| compound | symmetry | case | experiment | functional | remark | result |
|---|---|---|---|---|---|---|
| Zn8S4Se3Te | P3m1 | neutral S vacancy (site 3 of 4), 48-atom cell | - | optB88-vdW | - | calculated widest gap near the Fermi level 0.387 eV; calculated gap between filled and empty levels 0.387 eV |
| OsHCl6 | C2/m | Mn substituting for Os, 1 in 4 | - | HSE | - | calculated widest gap near the Fermi level 0.948 eV; calculated gap between filled and empty levels 0.226 eV; net spin moment of the cell 1 μB; largest spin moment on one atom 3.031 μB |
| ZnCd3S4 | Pm, No. 6 | - | - | CAM-B3LYP | - | calculated widest gap near the Fermi level 4.893 eV; calculated gap between filled and empty levels 4.893 eV |
| AgPS | Pnma | - | - | evGW@r2SCAN | - | calculated widest gap near the Fermi level 0.868 eV; calculated gap between filled and empty levels 0.868 eV |
| HfY2MgO6 | R3, No. 146 | neutral Va_Mg center, supercell size: 40 atoms | - | GGA-PBEsol | doubtful: the cell isn't fully relaxed | calculated widest gap near the Fermi level 4.451 eV; calculated gap between filled and empty levels 0.000 eV |
| Ca6Si2O | P21/c | - | - | GW (G0W0@PBEsol) | - | calculated widest gap near the Fermi level 0.810 eV; calculated gap between filled and empty levels 0.810 eV |
| CdHg2S3 | Cc | Se substituting for S (site 3 of 3), 1 in 18 | - | HSE | - | calculated widest gap near the Fermi level 0.880 eV; calculated gap between filled and empty levels 0.880 eV |
| VOF3 | - | neutral Va_O center in a sheet, supercell size: 40 atoms | - | HISS | doubtful | calculated widest gap near the Fermi level 3.208 eV |
| Al3NP2 | P-4m2, No. 115 | - | - | r²SCAN | - | calculated widest gap near the Fermi level 0.770 eV; calculated gap between filled and empty levels 0.770 eV |
| AlB2As3 | P3m1, No. 156 | - | - | SCAN0 | - | calculated widest gap near the Fermi level 1.802 eV; calculated gap between filled and empty levels 1.802 eV |
| SnSr2O4 | P4_2/ncm, No. 138 | Y_Sr center, substituted fraction x = 1/8 | undoped SnSr2O4 (Cmce): optical gap = 4.6 eV (roughly, at an unstated temperature, by optical absorption) | HSE | - | calculated widest gap near the Fermi level 3.755 eV; calculated gap between filled and empty levels 0.000 eV |
| B3P2As | Pmm2, No. 25 | neutral As_B center (site 3 of 4), supercell size: 24 atoms | - | HSE | - | calculated widest gap near the Fermi level 0.476 eV; calculated gap between filled and empty levels 0.000 eV |
| 2H delafossite AlCuO2 | - | Bi_Cu center, substituted fraction x = 1/8 | - | HSE | - | calculated widest gap near the Fermi level 1.319 eV; calculated gap between filled and empty levels 0.000 eV |
| orthorhombic SiS2 | Ibam | C substituting for S, 1 in 24 | - | r2SCAN+D3(BJ)-ATM | - | calculated widest gap near the Fermi level 1.809 eV; calculated gap between filled and empty levels 1.809 eV |
| WO3 | P-42_1m, No. 113 | - | WO3 (P21/c): band gap = 2.7 eV (n-type) | r²SCAN | - | calculated widest gap near the Fermi level 1.647 eV; calculated gap between filled and empty levels 1.647 eV |
| KScTi2O6 | C2/c | Sn substituting for Sc, 1 in 4 | - | HSE | - | calculated widest gap near the Fermi level 2.677 eV; calculated gap between filled and empty levels 1.454 eV; net spin moment of the cell 1 μB; largest spin moment on one atom 0.148 μB |
| AsOF | Pna2_1, No. 33 | Si_As center, substituted fraction x = 1/8 | - | rev-vdW-DF2 | - | calculated widest gap near the Fermi level 1.474 eV; calculated gap between filled and empty levels 1.474 eV |
| Cs2PoBr6 | Fm-3m, No. 225 | neutral Va_Po center, supercell size: 36 atoms | - | GGA-PBEsol | - | calculated widest gap near the Fermi level 1.951 eV; calculated gap between filled and empty levels 0.000 eV |
| FeAcNaH6 | P3m1, No. 156 | - | - | HSE | - | calculated widest gap near the Fermi level 2.940 eV; calculated gap between filled and empty levels 2.940 eV |
| Cd5Hg3S4Se4 | R3m | P substituting for Se (site 2 of 4), 1 in 12 | - | HSE | - | calculated widest gap near the Fermi level 0.492 eV; calculated gap between filled and empty levels 0.000 eV |
| ZrTiPt2Si2 | P-4m2 | Ge substituting for Si (site 2 of 2), 1 in 8 | - | LDA | - | calculated widest gap near the Fermi level 1.004 eV; calculated gap between filled and empty levels 1.004 eV |
| In2ZnS4 | - | Cd_In center (4-fold site) in a sheet, substituted fraction x = 1/8 | - | HSE | doubtful: a missing or small moment may come from starting with too little spin, or none | calculated widest gap near the Fermi level 1.757 eV; net spin moment of the cell 0.000 μB; largest spin moment on one atom 0.000 μB |
| NbLiO2 | P6_3/mmc, No. 194 | - | - | HSE | - | calculated widest gap near the Fermi level 2.603 eV; calculated gap between filled and empty levels 2.425 eV |
| ZnK2Ge2O6 | C222_1, No. 20 | Hg_Zn center, substituted fraction x = 1/4 | - | r2SCANh | - | calculated widest gap near the Fermi level 3.878 eV; calculated gap between filled and empty levels 3.878 eV |